* ordered Mg0.4Cd0.2Zn0.4S [I-4m2, #119], S vacancy defect: r²SCAN, against HSE06's band edges depth of the defect's deepest level from the nearer band edge 1.23 eV
* CuCd2InS4 [I-4, #82]: HSE06 magnetic moment 0.00 μ_B/atom
* Sc2TeSe2 (011) surface [Immm, #71]: HSE06, as a correction to r²SCAN+rVV10 IP (HSE06, most stable facet) 5.63 eV, depth of the HSE06 conduction band minimum below the vacuum level 4.56 eV
* double perovskite Ba2MnWO6 [Fm-3m]: r²SCANh calculated band gap 2.77 eV
* BaPr2PdO5 [P4/mbm]: HSE06 (remark: 4f levels left out) calculated E_g^dir 4.21 eV, bandgap calculated with spin–orbit coupling (SOC) 4.07 eV
* ordered Mg0.2Cd0.8O [R-3m, #166]: r2SCAN average volume per atom 12.3 A^3/atom
* Y5Mo2O12 [C2/m, #12]: r2SCAN average volume per atom 13.2 A^3/atom [lab value: volume 13.10 Å³/atom (diffraction)]
* TiWNi6 (112) surface [P4/mmm, #123]: RPBE DFT (RPBE) adsorption energy for H* -0.52 eV
* CoTi7(CO3)16 [P-1, #2]: r2SCAN (remark: the magnetic order is undecided) magnetic moment 0.07 μ_B/atom
* tungsten difluoride dioxide [Pmc21, #26]: HSE06 calculated E_g^dir 4.80 eV
* BaGaSiH [P3m1]: r2SCAN magnetic moment 0.00 μ_B/atom
* aluminate sodalite Sr4Al6O12Se: r²SCAN+U, at the ground state's structure estimated depth of the Ce³⁺ 5d level below the conduction band edge 0.14 eV
* ordered GaSe0.5S0.5 [P-3m1, #164]: r²SCAN+rVV10 magnetic moment 0.00 μ_B/atom
* ZrNbSe4 (001) surface [P2/m, #10]: r²SCAN+rVV10 vacuum work function 5.24 eV
* NaFeAs2O7 [P21/c, #14]: r²SCAN+U surface energy weighted by Wulff facet area fractions 0.61 J m-2, relative area of the most exposed facet family in the Wulff construction 33 %, Wulff shape flatness 1.51, Wulff shape elongation 1.14, degree of sphericity of the equilibrium crystal habit 0.89, 5 nm particle formation energy -1.582 eV atom⁻¹
* Tl2ZrTe3 [P21/m, #11], start: r²SCAN: GW (G0W0@r²SCAN) calculated band gap 0.47 eV